Computed values

Na₃BS₃ (space group C2/c, #15); HSE06@PBE; computed minimum vertical band gap 3.792 eV
ordered Mo₀.₅W₀.₅N (space group P3m1, #156); WC (remark: doubtful: it includes the strain energy of another functional's geometry); ΔE relative to the P6̄m2 ordered structure (8% unlike pairs) -7.418 meV per atom
PtAuNi₂Si₄ (space group Pm, #6); r2SCAN; near-Fermi-level density of states (DOS, window half-width ≈ 0.2 eV) 0.363 states/eV per atom
HfTiNbVN₄ (space group P2/m, #10); PBEsol; volume per atom 10 A^3/atom
ordered HfS₀.₄Se₁.₆ (space group P3̄m1, #164); PBE+D3(BJ); unit-cell edge length a 3.694 Å; cell length c 30.07 Å; crystal density 7.423 g/cm3; mean distance to the closest neighbouring atom 2.632 Å; shortest center-to-vertex distance in the S coordination polyhedron 2.542 Å; longest S–neighbour distance in the first coordination sphere 2.542 Å
HfGeO₄ (space group P4̄2₁m, #113); MACE-MPA-0+D3(BJ) (machine-learned potential); compression modulus 198 GPa [expt.: HfGeO4 (I41/a): bulk modulus 242 GPa (high-pressure angle-dispersive powder X-ray diffraction)]
NbRuB (space group P6̄2m, #189), fixed NbFeB cell; PBE; mean distance to the closest neighbouring atom 2.281 Å; average nearest-neighbor distance at the 12-coordinate Ru site 2.497 Å
SbVSe4 (space group P-6m2), spins alternating (0001) planes; PBE+D3(BJ); crystal density 6.075 g/cm3; mean distance to the closest neighbouring atom 2.655 Å
MnRhLi₂ (space group Fm3̄m, #225), at 3 gigapascals; LDA; near-Fermi-level density of states (DOS, window half-width ≈ 0.2 eV) 0.380 states/eV per atom; Fermi velocity averaged over the Fermi surface 4.797 10⁵ m/s; spin polarization near the Fermi level -16.12 %; maximum local spin moment 3.727 μ_B
WMoTe4, sheet, +4% biaxial strain in its plane; SevenNet-l3i5 (machine-learned potential); E(ε) − E(0) 23.80 meV per atom; mean normal membrane stress (tension positive) 2.261 N/m
La2Mn5B2 (space group R-3m); PBE; magnetic moment per atom 1.1 μB/atom
CaCuO₂ (space group P4/mmm, #123); PBEsol; compression modulus 134 GPa [expt.: bulk modulus 96 GPa]